First-principles data

Compound & Symmetry & Case & Functional & Remark & Result & lab value \\
\hline
PbO & - & sheet, +3% uniaxial strain in its plane, at right angles to a shortest lattice vector, other dimensions held & HSE06@PBE & - & calculated band gap 3.41 eV & - \\
MnCoPtNi & Pmm2 & -0.5% biaxial strain in the (100) plane & DFT-LDA & - & magnetic moment 1.39 μB per atom & - \\
Mg$_3$SeTe$_2$ & No. 44 & +1.5% [100] uniaxial strain & DFT (PBEsol) & without LO-TO splitting & highest zone-center phonon 278 cm⁻¹ & - \\
delafossite AgLuO$_2$ & - & - & MS2 & - & electron effective mass 0.50 electron masses & - \\
Co$_2$Nb & No. 164 & - & DFT (PBE) & - & magnetic moment 0.91 μB per atom & - \\
TiNbCo6 & P4/mmm & +1% uniaxial strain along [001] & DFT (PBEsol) & - & lattice constant a 3.545 Å; lattice constant c 7.161 Å; density 9.123 g/cm³; mean distance to the nearest neighbour 2.501 Å; shortest distance from Ti to its first shell of neighbours 2.499 Å; longest distance from Ti to its first shell of neighbours 2.506 Å & - \\
MnCdSeTe & No. 160 & - & DFT (PBEsol) & not the ground state & magnetic moment 1.25 μB per atom & - \\
MoNbS$_2$Se$_2$ & No. 187 & +1.5% (0001) biaxial strain & rev-vdW-DF2 & - & strain normal to the (0001) plane -0.636 % & - \\
IrMn$_4$Li$_7$O$_{12}$ & No. 5 & - & r2SCAN meta-GGA & - & formation energy -2.09 eV per atom & - \\
2H-copper indium oxide & No. 194 & 8 GPa & HSE06 hybrid DFT & - & calculated band gap 1.81 eV & - \\
Pd$_3$Gd$_2$Si$_5$ & No. 72 & - & PBE+U & - & formation energy -0.80 eV per atom & - \\
CdSnTe$_2$ & No. 187 & 2 GPa & rev-vdW-DF2 & - & change in volume -10.05 % & - \\
chalcopyrite silver thiogallate & - & 4 GPa & DFT (PBEsol) & without LO-TO splitting & highest zone-center phonon 380 cm⁻¹ & AgGaS2 (I-42d) at ambient pressure: highest zone-centre phonon = 368 cm⁻¹ (a transverse E mode) \\
Mn$_4$ScNaAs$_4$ & No. 12 & biaxially strained by +2% in the (010) plane, cell otherwise fixed & DFT (PBE) & - & density of states within about 0.2 eV of the Fermi level 0.619 states/eV per atom; spin polarisation near the Fermi level -10.49 %; largest spin moment on one atom 2.076 μB & - \\
NbRu2Al & Fm-3m & - & r2SCAN meta-GGA & - & volume 14.6 Å³ per atom & volume = 14.43 Å³/atom (diffraction) \\
SZO (SrZrO$_3$) & No. 221 & 5 GPa & BLYP & - & calculated band gap 3.42 eV & - \\
rock-salt AgCl & Fm-3m & +1.5% biaxial strain in the (110) plane & DFT (PBE) & - & energy relative to the unstrained cell 0.916 meV/atom; mean in-plane stress, positive in tension 0.500 GPa & - \\
HfGeSi$_2$O$_8$ & No. 119 & - & DFT (PBEsol) & - & electron effective mass 0.37 electron masses & - \\
Pb$_4$SnSSe$_4$ & No. 12 & - & PET-OMat-S (machine-learned potential) & - & lowest optical phonon at the zone centre (negative if imaginary) 16.65 cm⁻¹ & - \\
2H-cuprous aluminate & - & 8 GPa & TPSS & - & calculated band gap 2.21 eV & - \\
GaAl2As3 & I-4m2 & +2% biaxial strain in the (001) plane, other dimensions held & GW (G0W0 from PBE) & - & calculated band gap 1.53 eV & - \\
Cd$_2$Mg$_5$O$_7$ & No. 12 & - & DFT (PBEsol) & - & volume 10.5 Å³ per atom & - \\
rock-salt GaN & Fm-3m & - & WC & - & volume 9.6 Å³ per atom & GaN (P63mc): volume = 11.52 Å³/atom (diffraction) \\
LiGd2ZnIn2 & P-6m2 & - & WC & - & magnetic moment 2.57 μB per atom & - \\